Simulation summary

With r²SCAN, we obtain for gallium substituting for mercury in wurtz-stannite Cu2HgSiS4 (1 in 4) a lattice constant a of 7.678 Å, a lattice constant b of 6.401 Å, a lattice constant c of 6.220 Å, a mean distance from the doped site to its 4 nearest neighbours of 2.464 Å and a change in volume per atom of -0.489 %.
Calculations on platinum substituting for nickel in Al4 Cu1 Ni1 Ru2 [Cm, monoclinic] (1 in 4) with r²SCAN yield a lattice constant a of 5.716 Å, a lattice constant b of 5.716 Å, a lattice constant c of 6.964 Å, a mean distance from the doped site to its 8 nearest neighbours of 2.592 Å and a change in volume per atom of 1.146 %.
Calculations on Fe1 Pt4 Rh5 [P4/mmm, tetragonal] with GGA-PBEsol (remark: not the ground state) yield a lattice constant a of 2.705 Å and a lattice constant c of 18.97 Å.
Calculations on tungsten substituting for zirconium in Ir2 Pd1 Zr1 [P4/mmm, tetragonal] (1 in 8) with r²SCAN yield a lattice constant a of 3.989 Å, a lattice constant c of 3.892 Å, a mean distance from the doped site to its 12 nearest neighbours of 2.739 Å and a change in volume per atom of -0.808 %.
With r²SCAN, we obtain for Ca3 Ga4 Ru4 [I-43m, cubic] a lattice constant a of 7.625 Å.
Calculations on silicon substituting for tungsten in 2H-tungsten(IV) sulfide [P6_3/mmc, hexagonal] (1 in 8) with r²SCAN+D3(BJ) yield a lattice constant a of 3.195 Å, a lattice constant c of 12.26 Å, a mean distance from the doped site to its 6 nearest neighbours of 2.336 Å and a change in volume per atom of 0.507 %.
Calculations on Ba1 O8 P2 Th1 [C2/c, monoclinic] with r²SCAN yield a lattice constant a of 12.75 Å, a lattice constant b of 5.455 Å and a lattice constant c of 9.557 Å.
With GGA-PBEsol, we obtain for Cu substituting for Mg in antiperovskite MgCo3C [Pm-3m] (25% Cu) a lattice constant a of 3.715 Å, a mean distance from the doped site to its 12 nearest neighbours of 2.590 Å and a change in volume per atom of -1.033 %.
With r²SCAN, we obtain for Ni1 Sc1 Zn3 [Pm-3m, cubic] a lattice constant a of 6.060 Å.
Calculations on zinc substituting for aluminum (site 1 of 4) in Al2 As1 Ga1 Sb2 [P3m1, trigonal] (1 in 16) with r²SCAN yield a lattice constant a of 4.221 Å, a lattice constant c of 21.02 Å, a mean distance from the doped site to its 4 nearest neighbours of 2.522 Å and a change in volume per atom of -0.314 %.
With r²SCAN, we obtain for YPd2Sn [P63/mmc] a lattice constant a of 4.559 Å, a lattice constant c of 8.950 Å, a density of 8.666 g/cm³, a mean distance to the nearest neighbour of 2.801 Å and a shortest distance between two atoms of 2.738 Å.
Calculations on ordered Ga0.375Al0.625Sb [R3m, rhombohedral] with r²SCAN yield a lattice constant a of 4.358 Å and a lattice constant c of 85.34 Å.
With r²SCAN, we obtain for carbon substituting for boron in B2 Mo2 Ta1 [P4/mbm, tetragonal] (1 in 12) a lattice constant a of 6.087 Å, a lattice constant c of 3.175 Å, a mean distance from the doped site to its nearest neighbour of 1.887 Å and a change in volume per atom of -0.427 %.
With r²SCAN, we obtain for vacancy-ordered double perovskite cesium hexabromostannate(IV) a lattice constant a of 10.98 Å, a density of 4.338 g/cm³, a mean distance to the nearest neighbour of 2.908 Å and a shortest distance between two atoms of 2.630 Å. When it is measured, a = 10.77 Å (K2PtCl6 type).
With HSE06, we obtain for scrutinyite-type tin(IV) oxide a lattice constant a of 4.727 Å, a lattice constant b of 5.741 Å, a lattice constant c of 5.231 Å, a density of 7.051 g/cm³, a mean distance to the nearest neighbour of 2.032 Å and a mean distance from Sn to its 6 nearest neighbours of 2.066 Å. In the lab, it shows a = 4.714, b = 5.727, c = 5.214 Å (powder, X-ray diffraction, on the paper's own axes). In the lab, SnO2 (cassiterite, P42/mnm) shows a density of 6.95 g/cm³ (single crystal).
With r²SCAN, we obtain for Au4 Cu3 [I4/mmm, tetragonal] a lattice constant a of 2.948 Å and a lattice constant c of 24.10 Å.
With HSE06, we obtain for Mo substituting for Ta in Y2TaNbO8 [Cm] (1 in 4) a lattice constant a of 13.42 Å, a lattice constant b of 3.967 Å, a lattice constant c of 7.105 Å, a mean distance from the doped site to its 6 nearest neighbours of 1.994 Å and a change in volume per atom of -0.224 %.
With r²SCAN+D3(BJ), we obtain for Hf3 S7 Se1 Ta1 [P3m1, trigonal] a lattice constant a of 3.580 Å and a lattice constant c of 23.69 Å.
With r²SCAN, we obtain for Hg2Zn3Se5 [Cm] a lattice constant a of 7.157 Å, a lattice constant b of 4.132 Å and a lattice constant c of 17.28 Å.
Calculations on scandium substituting for zirconium (site 1 of 2) in Pt2 Se7 Te1 Zr2 [P3m1, trigonal] (1 in 6) with r²SCAN+D3(BJ) yield a lattice constant a of 3.805 Å, a lattice constant c of 22.41 Å, a mean distance from the doped site to its 6 nearest neighbours of 2.696 Å and a change in volume per atom of -2.142 %.
Calculations on Mn substituting for Fe in NbFeRh6 [P4/mmm] (1 in 4) with r²SCAN yield a lattice constant a of 5.416 Å, a lattice constant c of 3.827 Å, a mean distance from the doped site to its 12 nearest neighbours of 2.711 Å and a change in volume per atom of 0.275 %.
Calculations on bromine substituting for selenium (next to 2 Hf and 1 Ti) in Hf3 S5 Se3 Ti1 [Cm, monoclinic] (1 in 9) with r²SCAN+D3(BJ) yield a lattice constant a of 12.54 Å, a lattice constant b of 7.242 Å, a lattice constant c of 5.995 Å, a mean distance from the doped site to its 3 nearest neighbours of 2.788 Å and a change in volume per atom of 0.204 %.
With r²SCAN, we obtain for hydrogen substituting for oxygen in ZnO (zinc monoxide) [F-43m, cubic] (1 in 16) a lattice constant a of 4.570 Å, a mean distance from the doped site to its 4 nearest neighbours of 2.021 Å and a change in volume per atom of 0.489 %.
Calculations on Ge substituting for B in SrB2PtO6 [R-3] (25% Ge) with r²SCAN yield a lattice constant a of 5.004 Å, a lattice constant c of 16.69 Å, a mean distance from the doped site to its 3 nearest neighbours of 1.782 Å and a change in volume per atom of 4.643 %.
With r²SCAN+D3(BJ), we obtain for nitrogen substituting for carbon in C1 I2 Y2 [R-3m, rhombohedral] (1 in 7) a lattice constant a of 3.842 Å, a lattice constant c of 31.37 Å, a mean distance from the doped site to its 6 nearest neighbours of 2.578 Å and a change in volume per atom of -0.865 %.
With r²SCAN, we obtain for Ag substituting for Au in CrPd9Au2 [P4/mmm] (1 in 4) (remark: not the ground state) a lattice constant a of 3.928 Å, a lattice constant c of 11.85 Å, a mean distance from the doped site to its 12 nearest neighbours of 2.803 Å and a change in volume per atom of -0.106 %.
With r²SCAN, we obtain for Al6 Ga1 N8 Sc1 [Pm, monoclinic] a lattice constant a of 5.041 Å, a lattice constant b of 3.163 Å and a lattice constant c of 11.02 Å.
With r²SCAN, we obtain for F substituting for O (site 3 of 6) in BaV3O8 [P21/m] (1 in 32) a lattice constant a of 7.421 Å, a lattice constant b of 5.532 Å, a lattice constant c of 8.207 Å, a mean distance from the doped site to its 2 nearest neighbours of 1.901 Å and a change in volume per atom of 0.004 %.
With r²SCAN, we obtain for sulfur substituting for nitrogen (site 8 of 8) in ordered Sc0.625In0.375N [P4mm, tetragonal] (3.12% S) a lattice constant a of 3.240 Å, a lattice constant c of 18.41 Å, a mean distance from the doped site to its 6 nearest neighbours of 2.481 Å and a change in volume per atom of 1.763 %.
With r²SCAN, we obtain for calcium substituting for yttrium in 2H-YCuO2 [P6_3/mmc, hexagonal] (1 in 8) a lattice constant a of 3.527 Å, a lattice constant c of 11.39 Å, a mean distance from the doped site to its 6 nearest neighbours of 2.357 Å and a change in volume per atom of 0.146 %.
With r²SCAN, we obtain for indium substituting for molybdenum in Mo2 O7 Y2 [Fd-3m, cubic] (1 in 8) a lattice constant a of 10.29 Å, a mean distance from the doped site to its 6 nearest neighbours of 2.144 Å and a change in volume per atom of 0.723 %.
Calculations on gallium substituting for mercury in Ge1 Hg1 Se1 [P3m1, trigonal] (11.1% Ga) with GGA-PBEsol yield a lattice constant a of 3.864 Å, a lattice constant c of 5.368 Å, a mean distance from the doped site to its 6 nearest neighbours of 2.947 Å and a change in volume per atom of -0.694 %.